DFT results

alpha-Cs3Sb2Cl9 (P-3m1), on the lattice of Cs3As2Cl9 by hybrid DFT (HSE06) → calculated electronic band gap 2.9 eV [experiment: unstrained Cs3Sb2Cl9 (P-3m1): optical gap = 2.96 eV (powder, absorption edge)]
SrCd2Br5Cl (Cm) by DFT (PBEsol) → calculated electronic band gap 3.0 eV
YCuOTe (P4/nmm, tetragonal) by hybrid DFT (HSE06) → calculated electronic band gap 2.2 eV
MnCoAl₄ (P4/mmm, tetragonal) by PBEsol+DMFT → calculated electronic band gap 0.0 eV
BaAuAs (P6̄m2, hexagonal) by hybrid DFT (HSE06) → calculated electronic band gap 0.0 eV
BeZnB (F4̄3m, cubic) by DFT (PBEsol) → calculated electronic band gap 0.0 eV
ScCu₃Ga₂O₆ (P3̄m1, trigonal), keeping the ScCu₃In₂O₆ lattice by AK13 → calculated electronic band gap 0.9 eV
NbAl₅ (R3̄c, rhombohedral) by r²SCAN+SOC → calculated electronic band gap 0.0 eV
PNO (I2₁2₁2₁, orthorhombic), -0.8% axial strain in the [100] direction by RS-DDH → calculated electronic band gap 8.1 eV
ScMoN3 (Ama2), on the lattice of YMoN3 by rev-vdW-DF2 → calculated electronic band gap 0.7 eV
InGaSSe (P3m1, trigonal), +1.5% (0001) biaxial strain, out-of-plane dimension fixed by r²SCAN+D3(BJ) → calculated electronic band gap 0.8 eV
Cd2Hg2S3Se (Amm2) by PBE0-1/3+SOC → calculated electronic band gap 2.2 eV